DFT results

Mo$_{2}$PtAu [Cmmm, orthorhombic] / HISS / DOS within ~0.2 eV of E$_{F}$: 0.635 states/eV per atom / mean magnitude of the group velocity on the Fermi surface: 4.571 10⁵ m/s
K$_{3}$OI [Pm-3m, cubic] / TM / average volume per atom: 29.3 Å^3/atom; vs expt.: volume 29.49 Å³/atom (diffraction)